{"compound": "CaMgAu₂", "space_group": "P4/mmm", "method": "LDA", "formation energy from the elements [eV atom⁻¹]": -0.71}
{"compound": "BeHgMg₂S₄", "space_group": "R3m", "method": "r2SCAN+rVV10+SOC", "effective mass of electrons [mₑ]": 0.26}
{"compound": "CdAs₂", "space_group": "P-3m1", "method": "PBEsol", "formation energy from the elements [eV atom⁻¹]": 0.08, "measured": "CdAs2 (I4122): formation enthalpy = -4.2 kcal/mol (298 K)"}
{"compound": "Ni₂InSn", "space_group": "P4/mmm", "method": "PBEsol", "phonon-limited in-plane resistivity ρab at 300 K [uOhm cm]": 19.63, "e-ph resistivity at 300 K (I ∥ c) [uOhm cm]": 18.70, "λ": 0.583, "mean free path le of conduction electrons at 300 K [nm]": 8.029}
{"compound": "beta-GaS", "space_group": "P63/mmc", "system": "+1.2% shear strain between [1-100] and [0001]", "method": "DSH", "calculated energy gap [eV]": 2.94, "measured": "unstrained GaS (P63/mmc): band gap = 2.53 eV"}
{"compound": "TiNbZn4", "space_group": "F-43m", "method": "HSE12", "calculated energy gap [eV]": 0.00}
{"compound": "SrBiBO₄", "space_group": "C2/m", "method": "PBEsol", "lowest Γ-point phonon frequency excluding acoustic modes (imaginary reported as negative) [cm⁻¹]": 43.81, "mean electronic dielectric constant ε∞": 4.477, "n∞ (orientational average)": 2.116}
{"compound": "Cd₃Zn₃S₂Se₄", "space_group": "P3m1", "system": "uniaxially strained by +1.6% along [1-100]", "method": "HSE06", "mean lateral strain ε_lat [%]": -0.498}
{"compound": "AgPO₃", "space_group": "C2/m", "method": "r2SCAN", "mean distance d_avg of the 6 nearest atoms from the P site [Å]": 1.714}
{"compound": "Ta₂GaGe", "space_group": "R3m", "method": "PET-OMAD-S (machine-learned potential)", "elastic stiffness constant C44 [GPa]": 45.59, "isotropic Poisson ratio (VRH)": 0.373, "aggregate compressional wave velocity VP [km/s]": 4.292, "vt (polycrystal) [km/s]": 1.928, "Debye temperature from elastic constants [K]": 254.4}
{"compound": "SnCl3Br", "space_group": "Pmn21", "system": "at 1.5 GPa", "method": "PET-OMat-S+D3(BJ) (machine-learned potential)", "lowest Γ-point phonon frequency excluding acoustic modes (imaginary reported as negative) [cm⁻¹]": 37.05}
{"compound": "HgGa₄P₄S", "space_group": "R3m", "method": "DD-RSH-CAM", "calculated lowest direct band-gap energy E_dir [eV]": 2.151}
{"compound": "InSnP", "space_group": "F-43m", "method": "RPA@r2SCAN", "formation energy from the elements [eV atom⁻¹]": 0.44}
{"compound": "InGa₂N₃", "space_group": "P3m1", "method": "PBEsol on HSE06 bands with spin–orbit coupling", "isotropically averaged electron mobility μe at 300 K [cm²/(V s)]": 2248, "basal-plane component of the electron mobility tensor at 300 K [cm²/(V s)]": 2120, "300 K electron mobility along the crystallographic c-axis [cm²/(V s)]": 2504, "directionally averaged electron mobility in the plane of the applied strain at T = 300 K [cm²/(V s)]": 2120, "μe at 300 K (⊥ strained plane) [cm²/(V s)]": 2504, "isotropically averaged hole mobility (T = 300 K) [cm²/(V s)]": 50.78, "measured": "InGa2N3 (alloy, P63mc): electron mobility = 30 cm²/(V s) (film, doped, 300 nm, 1.7e+19 carriers per cm³, in the basal plane, 295 K, Hall mobility, mid-infrared optical Hall effect), electron mobility = 65 cm²/(V s) (film, doped, 300 nm, 1.7e+19 carriers per cm³, along c, 295 K, Hall mobility, mid-infrared optical Hall effect)"}
{"compound": "Sc2CuAgSe4", "space_group": "Cm", "method": "vdW-DF", "mean atomic volume [Å³/atom]": 24.8}
{"compound": "AlGaTe₃", "space_group": "P2₁/m", "method": "r2SCAN+D3(BJ)", "mass density [g/cm^3]": 4.978, "mean NN distance [Å]": 2.644, "cell parameter a [Å]": 6.966, "lattice parameter b [Å]": 4.007, "c lattice constant [Å]": 11.52, "lattice angle β of the conventional cell [°]": 95.98}
{"compound": "damiaoite (PtIn₂)", "system": "uniaxially strained by +2.25% along [110]", "method": "r2SCAN", "mass density [g/cm^3]": 10.66, "mean NN distance [Å]": 2.766, "min. In–1NN distance [Å]": 2.766, "largest In–ligand distance in the first coordination shell [Å]": 2.795, "mean lateral strain ε_lat [%]": -0.776, "measured": "unstrained PtIn2 (damiaoite, Fm-3m): density = 10.94 g/cm³ (given as specific gravity)"}
{"compound": "GaAsS₄", "space_group": "I-4", "method": "PBEsol", "mean atomic volume [Å³/atom]": 23.2}
{"compound": "TeSePtS6", "space_group": "Cm", "method": "r2SCAN+D3(BJ)", "remark": "doubtful: the cell and its end members may not have kept one structure", "formation energy referenced to the C2/m phases of Te₂PtS₆ and Se₂PtS₆ [meV per atom]": 13.70}
{"compound": "ZrPtGe", "space_group": "F-43m", "method": "PBEsol", "mean atomic volume [Å³/atom]": 19.2, "measured": "ZrPtGe (Pnma): volume = 16.91 Å³/atom (295 K, diffraction)"}
{"compound": "HfW2TiO8", "space_group": "Imm2", "system": "on the lattice of HfZr2TiO8", "method": "HSE06", "net spin moment [μ_B/atom]": 0.00}
{"compound": "Al5N2P3", "space_group": "Imm2", "system": "on the lattice of Al5N2As3", "method": "PET-OMat-S (machine-learned potential)", "remark": "without LO-TO splitting", "ω_max(Γ) [cm⁻¹]": 626}
{"compound": "As₂Te₅", "space_group": "Fdd2", "method": "HSE06", "remark": "doubtful: it includes the strain energy of another functional's geometry", "formation energy from the elements [eV atom⁻¹]": 0.07}
{"compound": "GaBNSb", "space_group": "P3m1", "system": "(0001) in-plane biaxial strain of +3.6%", "method": "TM", "D(E) averaged from about 0.2 eV below to about 0.2 eV above EF [states/eV per atom]": 0.144, "ħω_p (directional average) [eV]": 2.625, "ħω_p,ab [eV]": 2.970, "bulk resistivity × MFP, directional mean [10⁻¹⁶ Ω m²]": 39.99, "product of resistivity and electron mean free path in the ab plane [10⁻¹⁶ Ω m²]": 31.37}
{"compound": "zinc blende Si₀.₅Ge₀.₅", "space_group": "F-43m", "system": "under an applied pressure of 6 GPa", "method": "AM05", "calculated lowest direct band-gap energy E_dir [eV]": 2.299}
{"compound": "A15 Mo₃Ir", "system": "uniaxially strained by +2% along [111]", "method": "PET-OMat-S (machine-learned potential)", "mean atomic volume [Å³/atom]": 15.5}
{"compound": "BSe", "space_group": "R-3m", "system": "(0001) in-plane biaxial strain of +1.6%", "method": "rev-vdW-DF2", "lowest Γ-point phonon frequency excluding acoustic modes (imaginary reported as negative) [cm⁻¹]": 125.4, "mean κ_lat (T = 300 K) [W/(m K)]": 60.55, "phonon thermal conductivity perpendicular to the c-axis at 300 K [W/(m K)]": 89.26, "average lattice thermal conductivity of the isotopically pure crystal at 300 K [W/(m K)]": 121.8}
{"compound": "Zn2YSnN", "space_group": "P4/mmm", "method": "r2SCAN", "formation energy from the elements [eV atom⁻¹]": -0.37}
{"compound": "CaMg₂P₂", "space_group": "P-3m1", "system": "uniaxially strained by -3.6% along [0001]", "method": "HSE06", "calculated lowest direct band-gap energy E_dir [eV]": 3.133}
{"compound": "MgLaPdSi₂", "space_group": "I-4m2", "method": "PBEsol", "D(E) averaged from about 0.2 eV below to about 0.2 eV above EF [states/eV per atom]": 0.250, "Voigt–Reuss–Hill shear modulus [GPa]": 65.14, "isotropic Young's modulus in the Voigt–Reuss–Hill (VRH) scheme [GPa]": 161.3, "elastic stiffness constant C11 [GPa]": 166.5, "elastic stiffness constant C12 [GPa]": 69.02, "elastic stiffness constant C13 [GPa]": 68.09}
{"compound": "LaZr₃", "space_group": "Cmmm", "method": "PBEsol", "mass density [g/cm^3]": 7.097, "mean NN distance [Å]": 3.185, "cell parameter a [Å]": 6.370, "lattice parameter b [Å]": 9.434, "c lattice constant [Å]": 3.213, "mean distance d_avg of the 12 nearest atoms from the Zr site [Å]": 3.245}
{"compound": "TiPtSi", "space_group": "F-43m", "method": "r2SCAN", "Voigt–Reuss–Hill shear modulus [GPa]": 77.77, "isotropic Young's modulus in the Voigt–Reuss–Hill (VRH) scheme [GPa]": 204.0, "elastic stiffness constant C11 [GPa]": 251.9, "elastic stiffness constant C12 [GPa]": 144.8, "elastic stiffness constant C44 [GPa]": 99.84, "highest Γ-point phonon frequency of the simulation cell [cm⁻¹]": 374.6}